Cs4HgF4 [I4/mmm, No. 139] was studied in hybrid DFT (HSE06), where its computed energy gap equals 3.0 eV.

CsCo2S4 [I4/m, No. 87] was studied in DFT (r2SCAN), where its density equals 3.58 g/cc, its cohesive energy (E_coh) equals 3.70 eV per atom and its D(E_F) equals 0.253 per eV per atom.

Sc4Ge4B3 [R3m, No. 160] was studied in DFT (r2SCAN), where its cell volume per atom equals 15 A^3/atom.

Within DFT (r2SCAN), MnO2 [Pbcn] is found to have a density of 5.32 g/cc and a cohesive energy (E_coh) of 4.96 eV per atom. Experiment gives MnO2 (phase not stated) a cohesive energy of 1299.1 kJ/mol (298.15 K, atomisation enthalpy at 298 K). Experiment gives MnO2 (polianite (rutile type), P42/mnm) a density of 5.043 g/cm³ (X-ray diffraction).

LiMnSi2O6 [C2/c, No. 15] was studied in r2SCAN+U+rVV10, where its cell volume per atom equals 10 A^3/atom.

K2Lu2MnO5 [R3m, No. 160] was studied in DFT (r2SCAN), where its computed minimum direct energy gap equals 1.43 eV.

Within r2SCAN+rVV10, AgBiFe2O5 [P4/mmm] is found to have a total magnetic moment per atom of 0.0 μB per atom.

ThUS3 [Pnma, No. 62] was studied in DFT-PBE, where its total magnetic moment per atom equals 0.0 μB per atom.

Within DFT (r2SCAN), Li4Ti3Cl8 [R3m, No. 160] (spin-unpolarized) is found to have a cell volume per atom of 18 A^3/atom.

Cs2SiTe3 [C2/m] was studied in DFT-PBE, where its computed energy gap equals 0.8 eV.

BaHgGeS4 [Ama2] was studied in DFT-PBE, where its ΔE_f equals -0.9 eV per atom.

Within DFT (r2SCAN), RbNiMoF6 [F-43m] is found to have a highest magnetic moment on any atom of 1.75 Bohr magnetons, a magnetic polarization J of 0.43 T and an energy of the lowest non-ferromagnetic order relative to the ferromagnetic state of 11 meV per magnetic atom.

Within hybrid DFT (HSE06), NaAu3Se2 [P-3m1, No. 164] is found to have a computed minimum direct energy gap of 1.81 eV.

RbRu2As2 [I4/mmm, No. 139] was studied in DFT (r2SCAN), where its shear modulus of elasticity equals 23 GPa and its elastic modulus (E) equals 60 GPa.

Within DFT (r2SCAN), Rb2Mn3Se4 [Ibam, No. 72] is found to have a total magnetic moment per atom of 0.0 μB per atom.

Within r2SCAN+U+rVV10, MnCr3V3O7(OH)7 [P1] (remark: the magnetic order is undecided) is found to have a total magnetic moment per atom of 0.7 μB per atom.

Na3Ni11Co3O28 [P1] was studied in r2SCAN+rVV10, where its K_0 equals 87 GPa.

Ba2PtTe [R-3m, No. 166] was studied in r2SCAN+rVV10, where its density equals 6.66 g/cc, its energy relative to competing phases equals 121 meV/atom and its cohesive energy (E_coh) equals 4.63 eV per atom.

Na2WO4 [Fd-3m, No. 227] was studied in hybrid DFT (HSE06), where its computed minimum direct energy gap equals 6.71 eV and its density equals 5.10 g/cc.

Within hybrid DFT (HSE06), T′-Pr2CuO4 [I4/mmm] (remark: 4f levels left out) is found to have a computed minimum direct energy gap of 2.67 eV.

Within G0W0@r2SCAN, Cs2PbF6 [P-3m1, No. 164] is found to have a computed difference between the direct and fundamental G0W0 band gaps without excitonic effects of 0.00 eV.

Within HSEsol, Ca2PdN2 [Immm, No. 71] is found to have a computed energy gap of 1.1 eV.

Within DFT (r2SCAN), RbU2O6 [Cmcm] is found to have a density of 6.55 g/cc, an energy relative to competing phases of 30 meV/atom and a cohesive energy (E_coh) of 6.40 eV per atom.

MnO [R-3m, No. 166] was studied in DFT-PBE, where its cell volume per atom equals 11 A^3/atom. In the lab, MnO (Fm-3m) shows a volume of 10.98 Å³/atom (diffraction).

rock-salt YN was studied in DFT-PBE, where its computed energy gap equals 0.2 eV. As measured, it has a band gap of 1.5 eV.

Mg2ZnP2 [Cmc21, No. 36] was studied in DFT (r2SCAN), where its ΔE_f equals -0.6 eV per atom.

Within r2SCAN+rVV10, BaMnSbF [P4/nmm] is found to have a density of 5.72 g/cc, an energy relative to competing phases of -54 meV/atom and a cohesive energy (E_coh) of 4.44 eV per atom.

Within r2SCAN+rVV10, Eu2(PO4)Cl [R3m, No. 160] is found to have a density of 5.78 g/cc, an energy relative to competing phases of 125 meV/atom and a cohesive energy (E_coh) of 5.62 eV per atom.

Within hybrid DFT (HSE06), KSr2ScSe4 [Cmmm, No. 65] is found to have a computed energy gap of 2.6 eV.

Within HSEsol, RbZnAs [P63/mmc] is found to have a computed minimum direct energy gap of 1.00 eV, a density of 4.51 g/cc and an energy relative to competing phases of -73 meV/atom.

Within r2SCAN+rVV10, LiEuScTe3 [Cmcm, No. 63] is found to have a ΔE_f of -1.5 eV per atom.

Ca3As2 [P-3m1] was studied in DFT (r2SCAN), where its ΔE_f equals -1.4 eV per atom.